DFT results

r²SCAN+D4 run on Be₂SiO₄ [R3̄, #148] finished: calculated E_g^dir = 6.78 eV [experiment: band gap 8.5 eV (single crystal, 300 K, estimate from VUV reflection and luminescence excitation spectra)]
r²SCAN+D3 run on RbSn₂Br₅ (rubidium tin bromide) [I4/mcm, #140] finished: calculated E_g^dir = 2.81 eV [experiment: band gap 3.08 eV (powder, diffuse reflectance)]